Simulation summary

Y2TeO6 in R-3, No. 148 was studied in DFT (PBEsol), where its D_calc equals 4.318 g/cm³, its mean nearest-neighbour distance equals 1.982 angstrom, its lattice parameter a equals 5.964 angstrom, its c-axis lattice parameter equals 15.04 angstrom and its ⟨d_NN⟩ (Y site, 3-fold coordination) equals 2.159 angstrom. Within DFT (PBEsol), Al2InP2As in Imm2, No. 44 (remark: without LO-TO splitting) is found to have a highest optical phonon frequency at Γ of 429 1/cm. tetrataenite (FeNi) (+3.6% shear strain between [110] and [001]) was studied in DFT (PBEsol) (remark: without LO-TO splitting), where its highest optical phonon frequency at Γ equals 306 1/cm. Within MACE-MPA-0 (machine-learned potential), Ti2ZrBa3O9 in P4mm, No. 99 (+2% uniaxial strain along [100]) is found to have an energy relative to the unstrained structure of 3.107 meV per atom and a tension-positive uniaxial stress of 3.588 GPa. ordered Si0.5Ge0.5 in Pmma, No. 51 was studied in DFT (r2SCAN), where its D_calc equals 3.920 g/cm³ and its mean nearest-neighbour distance equals 2.385 angstrom. Within DFT (LDA), hexagonal rhenium diboride (+1% uniaxial strain along [1-100]) is found to have a density of states within about 0.2 eV of the Fermi energy of 0.213 states/eV per atom. Within BLYP, V4HfC3 in P63/mmc, No. 194 (at 7.5 GPa) is found to have a density of states within about 0.4 eV of the Fermi energy of 0.688 states/eV per atom. Within PBE+D3(BJ), Bi2Na2SO3 in Imm2, No. 44 is found to have an average volume per atom of 19.7 Å³ per atom. AuBiSn2 in P-3m1 was studied in DFT (PBE) (remark: doubtful: it includes the strain energy of another functional's geometry), where its E_f equals -0.03 eV/atom. A sheet of ScGe2SbSe5 (-1.5% biaxial strain in its plane) was studied in DFT (PBEsol), where its energy relative to the unstrained structure equals 3.888 meV per atom and its average in-plane stress (tensile positive) equals -2.744 N/m. nickel monosilicide (NiSi) in Pmmn, No. 59 was studied in DFT (PBEsol), where its polycrystalline shear wave velocity equals 3.450 km s⁻¹ and its θ_D from elastic constants equals 512.6 K. Measurements on NiSi (Pnma) find a Debye temperature of 497 K (single crystal, calorimetric, T^3 term of the low-temperature specific heat). Within DFT (PBE), ordered AuAl1.25Ga0.75 in P-42m, No. 111 (P-42m order with 42% unlike pairs) is found to have an average volume per atom of 18.9 Å³ per atom. Within DFT (PBEsol), Ni6CoMn in P4/mmm, No. 123 (-1.6% biaxial strain in the (001) plane) is found to have an out-of-plane strain ε_⊥ for the (001) orientation of 1.766 %. Within DFT (LDA), molybdenum hemicarbide (Mo2C) in Pbcn, No. 60 (-0.5% biaxial strain in the (001) plane) is found to have a density of states within about 0.4 eV of the Fermi energy of 0.544 states/eV per atom, an energy relative to the unstrained structure of 1.084 meV per atom and an average in-plane normal stress (+ tensile, − compressive) of -3.037 GPa. Within SCAN, elemental rhodium (Rh) in Fm-3m, No. 225 is found to have an average volume per atom of 13.7 Å³ per atom. In experiments on Rh (Fm-3m), the volume is 13.75 Å³/atom (diffraction). Within DFT (PBEsol), ordered Ba0.5Sr0.5TiO3 in P4/mmm, No. 123 (remark: doubtful: the cells may differ in a second way, such as a distortion that only some of them made, so their differences needn't come from the stated change) is found to have a relative energy E_rel (reference: Pmm2 ordering) of 4.598 meV per atom.